Simulation summary

crystal  space group  case  functional  remark  result  measured
Ruddlesden-Popper Ba2SnO4  I4/mmm  -3.6% biaxial strain in the (001) plane  PBE0@PBE  -  calculated band gap 5.07 eV  -
FeI2  -  sheet, +2.4% biaxial strain in its plane  DFT (PBE)  -  workfunction 5.09 eV  -
LaTiTaO6  Pna21  -2.25% biaxial strain in the (001) plane, other dimensions held  PET-OMAD-S+D3(BJ) (machine-learned potential)  -  strain energy per atom 14.89 meV per atom; mean in-plane stress σ∥ (positive = tensile) -9.025 GPa  -
NaCrSe2  C2/m  -  PET-OMat-S (machine-learned potential)  not the ground state  volume per atom 21.1 A^3/atom  NaCrSe2 (R-3m): volume = 20.34 Å³/atom (4 K, diffraction)
InBP₂  P4̄m2  -  DFT (PBE)  without LO-TO splitting  highest phonon wavenumber at q = 0 (without LO–TO splitting) 628 1/cm  -
PdAg₂P₂O₇  C2/c  (010) in-plane biaxial strain of -2%  DFT-LDA  doubtful: it relaxed to a cell whose proportions differ from the given one's by over 8%  mean in-plane stress σ∥ (positive = tensile) -0.927 GPa  -
VTaGe₂Si₂  Cm  -  PET-OMAD-S (machine-learned potential)  -  ΔHf -0.35 eV atom⁻¹  -
Sn₂CuAgNi₄  R3̄m  uniaxial [0001] strain of +0.75%  PET-OMat-S (machine-learned potential)  -  strain energy per atom 0.424 meV per atom; tension-positive uniaxial stress 1.277 GPa  -
tetragonal BaO₂  -  (110) in-plane biaxial strain of +1%  MACE-MPA-0 (machine-learned potential)  -  volume per atom 17.6 A^3/atom  unstrained BaO2 (I4/mmm): volume = 16.52 Å³/atom (diffraction)
Ga₂AgHf  P4/mmm  (001) in-plane biaxial strain of -1.5%  SevenNet-0 (machine-learned potential)  -  volume per atom 17.5 A^3/atom  -
ordered Al₀.₂Sc₀.₈N  I4/m  uniaxial [001] strain of -0.75%  DFT (PBEsol)  -  strain energy per atom 0.737 meV per atom; tension-positive uniaxial stress -2.804 GPa  -
ordered Zr₀.₂₅Ti₀.₇₅O₂  P4̄m2  -  DFT (PBE)  -  volume per atom 12.4 A^3/atom  -
ordered PdGe₀.₅Si₀.₅  Pmn2₁  -  SCAN  -  mean density of states in a window of roughly ±0.2 eV centred on EF 0.272 states/eV per atom  -
InS  C2/m  (010) in-plane biaxial strain of +1%  DFT-LDA  -  calculated band gap 0.56 eV  unstrained InS (orthorhombic, Pnnm): band gap = 2.07 eV (4.2 K)
CrGeTe₃  -  isolated sheet, ε_biax = +2.4% in plane  DFT (PBEsol)  -  electron affinity 4.69 eV  -
Ti₂InKO₆  P4/mmm  5 GPa  PET-MAD-S 1.6 (machine-learned potential)  -  volume per atom 11.2 A^3/atom  -